Fe2CoNi (P4/mmm), under uniaxial strain of -0.5% in the [001] direction / EAM (force field) (remark: doubtful: it relaxed to a cell whose proportions differ from the given one's by over 8%) / atomic volume: 11.4 A^3/atom
InScSeTe2 (R3m) / rVV10 / atomic volume: 29.9 A^3/atom
PtNiSi2 (Pmn21), -1.6% biaxial strain in the (100) plane / PBE / atomic volume: 13.7 A^3/atom
Ga3AlO6 (Cm), -0.75% uniaxial strain along [001] / MACE-MPA-0 (machine-learned potential) / atomic volume: 10.6 A^3/atom
alpha-SnCN2H5I3 (Amm2), under uniaxial strain of +3% in the [010] direction / SevenNet-l3i5 (machine-learned potential) / atomic volume: 22.2 A^3/atom [measured: unstrained SnCN2H5I3 (Amm2): volume = 21.13 Å³/atom (340 K, diffraction)]
Ni3Cu3Sn2 (Amm2) / PBEsol / atomic volume: 13.1 A^3/atom
PdFe (Pm-3m) / PBEsol (remark: not the ground state) / atomic volume: 13.5 A^3/atom
ZrTi3O8 (Cm), at a pressure of 5 GPa / CHGNet 0.3.0 (machine-learned potential) / atomic volume: 12.6 A^3/atom
Si2GeO6 (C222) / PET-MAD-S 1.6 (machine-learned potential) / atomic volume: 14.5 A^3/atom
RuIn3 (P4_2/mnm), under uniaxial strain of -3% in the [001] direction / r²SCAN / atomic volume: 22.3 A^3/atom
Rb2SnI6 (Fm-3m) / r²SCAN / atomic volume: 44.5 A^3/atom [measured: volume = 43.36 Å³/atom (diffraction)]
ZrWO5 (Pmn2_1), biaxially strained by +3.6% in the (010) plane / PBEsol (remark: doubtful: the cell's symmetry or starting geometry may have kept it from a lower structure) / atomic volume: 15.0 A^3/atom
Ta2MoVC4 (R-3m), biaxially strained by +0.5% in the (0001) plane / PET-OMAD-S (machine-learned potential) / atomic volume: 10.3 A^3/atom
Pb4AsTe2Br (P1), ordered variant in P1 / PET-OMAD-S (machine-learned potential) / atomic volume: 31.7 A^3/atom
WTi3S3Se5 (Pm), +0.75% biaxial strain in the (001) plane / PBE+D3(BJ) / atomic volume: 19.9 A^3/atom
TaNb3N4 (Pmm2), biaxially strained by +4.5% in the (001) plane / PET-OMat-S (machine-learned potential) / atomic volume: 11.8 A^3/atom
WCS (C2/m), at 10 GPa / PET-MAD-S 1.6 (machine-learned potential) / atomic volume: 11.3 A^3/atom
InGaAlP3 (Cm), biaxially strained by +0.8% in the (100) plane / MACE-MPA-0 (machine-learned potential) / atomic volume: 22.9 A^3/atom
Fe2CoPd3Ni2 (Amm2) / EAM (force field) / atomic volume: 12.8 A^3/atom
YNi2P2 (I4/mmm) / SevenNet-l3i5 (machine-learned potential) / atomic volume: 14.1 A^3/atom
CaCu5-type LaCo5 (P6/mmm), biaxially strained by +1.6% in the (11-20) plane / PET-OMat-S (machine-learned potential) / atomic volume: 14.6 A^3/atom [measured: unstrained LaCo5 (P6/mmm): volume = 14.96 Å³/atom (diffraction)]
alpha-cristobalite-like CO2 (P4_12_12), biaxially strained by -3.6% in the (001) plane / r²SCAN / atomic volume: 7.2 A^3/atom [measured: unstrained CO2 (Pa-3): volume = 14.82 Å³/atom (150 K, diffraction)]
Cu2FeSiTe4 (Fmm2) / PBEsol / atomic volume: 25.3 A^3/atom
Cr2AlC MAX phase / PBEsol / atomic volume: 10.8 A^3/atom